DFT results

- CsKRb2Mg4As4 (space group I4mm, No. 107): HSE calculated E_g^dir 1.824 eV, hole effective mass (harmonic mean over directions) 0.628 m_e, modulus of rigidity (Hill average) 16.91 GPa, Young's modulus (Voigt–Reuss–Hill average) 40.75 GPa, elastic tensor component C11 64.39 GPa, elastic tensor component C12 8.71 GPa
- M-YTaO4 (space group C2/c, No. 15), at 4.5 gigapascals: GGA-PBEsol calculated E_g^dir 4.167 eV; vs measured: YTaO4 (C2/c) at ambient pressure: optical gap 5.0 eV (single crystal, absorption edge from Tauc plots of polarized transmittance)
- Cu3Y3SeS5 (space group P31m): HSE calculated E_g^dir 1.641 eV
- ordered MgSe0.2Te0.8 (space group I-4m2, No. 119), biaxial ε_∥ = -3%, (001) plane: HSE calculated E_g^dir 3.017 eV
- AgBiOTe (space group P4/nmm): HISS+SOC calculated E_g^dir 0.674 eV
- In4AlGaP2As4 (space group Cm, No. 8), (001) biaxial strain, ε_∥ = +1.5%, ε_⊥ = 0: PBE0 (remark: doubtful: the k-mesh, or the interpolation on it, may be too coarse) calculated E_g^dir 1.294 eV
- Ga2AlB2N5 (space group Imm2), at 4 GPa: HISS calculated E_g^dir 4.978 eV
- HgZn3Se4 (space group P-43m): optB86b-vdW calculated E_g^dir 0.485 eV
- Ba5Sb2OTe (space group P4/mmm, No. 123): GGA-PBEsol calculated E_g^dir 0.453 eV
- InAsO4 (space group I41/a, No. 88), in the BiAsO4 lattice: r2SCAN+rVV10 calculated E_g^dir 1.044 eV
- Sb2Se3 (space group P21/m): r2SCAN+rVV10 (remark: doubtful: it relaxed to a cell whose proportions differ from the given one's by over 8%) calculated E_g^dir 0.593 eV; vs measured: Sb2Se3 (phase not stated): smallest direct gap 1.17 eV (polycrystal, stoichiometric)
- RbKMgCl4 (space group I4mm): HSE calculated E_g^dir 6.484 eV, hole effective mass (harmonic mean over directions) 2.300 m_e
- PbB2SnO6 (space group R-3, No. 148), +1% uniaxial deformation along [0001]: HSE calculated E_g^dir 5.564 eV
- GeSi5 (space group P3m1, No. 156): HSE calculated E_g^dir 2.161 eV
- SrBr2 (space group P42/mnm, No. 136): HSE calculated E_g^dir 5.608 eV
- RbZnSb (space group P63/mmc, No. 194): M06-SX calculated E_g^dir 1.082 eV